monoclinic ordered SnS0.5Se1.5 (C2/m) was studied in SevenNet-0+D3(BJ) (machine-learned potential), where its mean atomic volume equals 24.2 Å³/atom. Within TPSS, wurtzite CdSe (P63mc) is found to have a minimum optical phonon frequency ω_min at the Γ point (imaginary modes negative) of 35.04 1/cm. Measurements on LiNbO3 (R3c) find an optical gap of 3.8 eV (optical absorption). paraelectric LiNbO3 was studied in DFT-HSE06, where its theoretical energy gap equals 3.79 eV. Measurements on AlP (F-43m) find a bulk modulus of 95 GPa. Within PET-MAD-S 1.6 (machine-learned potential), rock-salt AlP is found to have a bulk modulus B of 105 GPa. Ge2Ga2Te5 (P-3m1) (-2.4% biaxial strain in the (0001) plane) was studied in rVV10 (remark: doubtful), where its E_strain equals 8.167 meV atom⁻¹. tetragonal KNa2SbCl6 (P4/m) was studied in r2SCAN+rVV10, where its theoretical minimum direct energy gap equals 1.403 eV. tetragonal Mg2Co3Ni3C2 (P4mm) was studied in MACE-MPA-0 (machine-learned potential), where its VRH shear modulus G equals 72.43 GPa, its isotropic Young's modulus in the Voigt–Reuss–Hill (VRH) scheme equals 188.8 GPa and its energy relative to the ordered P-4m2 structure equals -12.98 meV atom⁻¹. As measured, Al0.5Ga1.5O3 (alloy, monoclinic beta, C2/m) has a band gap of 5.15 eV (film, XPS energy loss onset). Ga3AlO6 (Cm) was studied in HSE06@PBE, where its theoretical minimum direct energy gap equals 4.536 eV. trigonal MnCrP2 (P-3m1) was studied in PET-OMat-S (machine-learned potential), where its bulk modulus B equals 153 GPa. rhombohedral Bi2RuFeO6 (R3) (ε_biax = +1% in the (0001) plane) was studied in DFT-PBEsol, where its out-of-plane strain ε_⊥ for the (0001) orientation equals -1.728 %. When unstrained Bi2S3 (Pnma) is measured, the band gap is 1.3 eV (298 K). Within PBEsol0, rhombohedral Bi2S3 (R-3m) (ε_biax = -0.75% in the (0001) plane) is found to have a theoretical energy gap of 1.94 eV. Within DFT-PBEsol, rhombohedral Nb3Mo3Co7 (R3m) is found to have an electronic density of states near the Fermi level (within about 0.4 eV) of 1.161 states/eV per atom. In experiments on unstrained RuO2 (rutile, P42/mnm), the highest zone-centre phonon is 716 cm⁻¹ (single crystal, B2g, highest of Raman-active modes only, Raman scattering). RuO2 (P42/mnm) (-0.5% uniaxial strain along [001]) was studied in PET-MAD-S 1.6 (machine-learned potential) (remark: without LO-TO splitting), where its top zone-centre optical mode equals 695 1/cm. Experimentally, C (diamond, Fd-3m) has a highest zone-centre phonon of 1332 cm⁻¹ (single crystal, Raman). rhombohedral C (R-3) was studied in PET-MAD-S 1.6 (machine-learned potential) (remark: without LO-TO splitting), where its top zone-centre optical mode equals 1300 1/cm. Within MEAM (force field), rhombohedral NiMn (R-3m) (ε_biax = -3% in the (0001) plane) is found to have an E_strain of 22.26 meV atom⁻¹ and a mean in-plane normal stress in the tension-positive convention of -10.94 GPa. tetragonal In4Sb3Bi (P-4m2) was studied in PW91, where its theoretical energy gap equals 0.00 eV.